Computed values

Within r²SCAN, NaMnSeS in Pmmn, orthorhombic is found to have a largest spin moment within a sphere of 3.67 μB.
Measurements on Ni3Sn4 (C2/m) find a shear modulus of 50 GPa (293 K, from Young's modulus and Poisson's ratio measured in compression), a Young's modulus of 136 GPa, a Poisson's ratio of 0.33 (298 K) and a density of 8.65 g/cm³ (298 K). Ni3Sn4 in R-3m, rhombohedral was studied in r²SCAN, where its shear modulus equals 54.3 GPa, its Young's modulus equals 140 GPa, its Poisson ratio equals 0.29, its density equals 8.48 g/cm³, its hydrostatic bulk modulus equals 112 GPa and its universal anisotropy index equals 0.26.